According to PBEsol, rhombohedral LaGaO3 in R-3c (at 15 GPa) (remark: without LO-TO splitting) has an ω_max(Γ) of 789 cm-1.
Experimentally, InS (Pnnm) has a band gap of 1.9 eV (single crystal, 300 K, optical measurements). According to PBEsol, InS in Pnnm has a computed electronic band gap of 0.79 eV.
According to MACE-MPA-0 (machine-learned potential), Al2In3ScSe6 in Cm, monoclinic has an enthalpy of formation of -0.79 eV/atom.
At the r2SCAN level, InNaS in Cmcm, orthorhombic shows a density of states within about 0.2 eV of the Fermi energy of 0.076 states/eV per atom.
According to PBEsol, AlAuS2 in I4/mcm, tetragonal (using the InAlS2 cell parameters) has a wavenumber of the lowest-lying optical phonon at the Brillouin zone centre (negative if imaginary) of -173.8 cm-1.
According to PBEsol, Pb2Se3Sn2Te in Cm, monoclinic has a Debye temperature (elastic) of 212.5 K.
According to r2SCAN, CsNdS2 in P63/mmc, hexagonal has a largest single-site spin moment (m_max) of 3.011 μB.
At the rSCAN level, Sc3B4 in Immm shows a density of states within about 0.2 eV of the Fermi energy of 0.526 states/eV per atom.
According to HSE06, Co4La3LuSi4 in I4mm, tetragonal (remark: doubtful) has a computed electronic band gap of 0.45 eV.
According to PET-MAD-S 1.6 (machine-learned potential), AlBCu2Se4 in I-4, tetragonal has an enthalpy of formation of -0.47 eV/atom.
At the PET-MAD-S 1.6 (machine-learned potential) level, Nb2Ta2W3 in R-3m, rhombohedral shows an elastic modulus C44 of 57.70 GPa, a Poisson's ratio (Hill) of 0.338, a v_L (polycrystal) of 4.074 km s⁻¹, a v_t (polycrystal) of 2.015 km s⁻¹ and a Debye temperature (elastic) of 261.6 K.
According to PBEsol, CuLaPdZn in R3m, rhombohedral ((11-20)-plane biaxial strain: -2.4%) (remark: doubtful) has an energy relative to the unstrained structure of 9.052 meV atom⁻¹.